When O<sub>6</sub>Pb<sub>2</sub>RuTi (space group Fm-3m, cubic) (fixed Ba<sub>2</sub>TiRuO<sub>6</sub> cell) is calculated with r²SCAN, the electronic density of states at the Fermi level N(E<sub>F</sub>) is 0.251 states/eV per atom, the spin polarisation in the vicinity of the Fermi level is -100 % and the maximum site-projected spin moment is 1.149 μ_B. When ZrSi3O8 (space group Cmmm) is calculated with HSE03, the calculated lowest direct bandgap is 4.537 eV. We ran WC on cubic strontium titanate and found that its lowest optical phonon frequency at Γ (imaginary shown as negative) is 34.19 cm⁻¹. We ran PBE0 on InN<sub>4</sub>Sc<sub>2</sub>Y (space group I-4m2, tetragonal) (-3% [110] uniaxial strain) and found that its calculated lowest direct bandgap is 2.367 eV. We ran LAK on GeCSi6 (space group R3) (-2% biaxial strain in the (0001) plane) and found that its D(E) averaged from about 0.2 eV below to about 0.2 eV above E<sub>F</sub> is 0.114 states/eV per atom. We ran PBE on Na3AuCl4 (space group I4/mmm) (remark: doubtful: the gap is so narrow that the bands may be inverted) and found that its electron band mass is 0.47 m₀. We ran revPBE on Si<sub>4</sub>TiV (space group F222, orthorhombic) (under biaxial strain of -3.6% in the (100) plane, other dimensions fixed) and found that its D(E) averaged from about 0.2 eV below to about 0.2 eV above E<sub>F</sub> is 0.281 states/eV per atom. We ran HSE06 on a sheet of MoS<sub>4</sub>W and found that its ionization potential (IP) is 6.2 eV. We ran PET-OMAD-S (machine-learned potential) on a sheet of S<sub>4</sub>WZr (uniaxial ΔL/L<sub>0</sub> = -0.5% along the in-plane direction orthogonal to a shortest lattice vector) and found that its strain energy is 0.202 meV per atom and its 2D uniaxial stress σ (positive in tension) is -0.405 N/m. When a sheet of MoTe<sub>6</sub>W<sub>2</sub> is calculated with LDA, the EA is 3.8 eV. We ran PBEsol on AgBr (silver bromide) (space group Fm-3m, cubic) (fixed AgCl cell) and found that its reciprocal of the direction-averaged inverse hole effective mass is 0.408 m₀. In the lab, unstrained AgBr (Fm-3m) shows a hole mass of 1.71 m_e (single crystal, polaron mass; one of two values from band anisotropy, cyclotron resonance). When PtS<sub>4</sub>Sn (space group C2/m, monoclinic) (under biaxial strain of +3% in the (001) plane, other dimensions fixed) is calculated with HSE06@PBE, the calculated VBM–CBM gap is 1.3 eV. When C<sub>3</sub>Ge<sub>2</sub>Si<sub>3</sub>Sn<sub>2</sub> (space group P3m1, trigonal) is calculated with LDA (remark: doubtful: it includes the strain energy of another functional's geometry), the formation enthalpy is 0.4 eV/atom. We ran PET-MAD-S 1.6 (machine-learned potential) on RhSn (space group P2<sub>1</sub>3, cubic) (-0.5% [110] uniaxial strain) and found that its atomic volume is 17 Å³/atom. In the lab, unstrained RhSn (P213) shows a volume of 16.90 Å³/atom (diffraction). When N<sub>3</sub>NbTaTi (space group Pmm2, orthorhombic) (+2% [001] uniaxial strain) is calculated with PBE, the calculated VBM–CBM gap is 0.0 eV. When AgMgTiTl (space group F-43m, cubic) is calculated with PET-OMat-S (machine-learned potential) (remark: without LO-TO splitting), the highest optical phonon frequency at Γ is 209 cm⁻¹.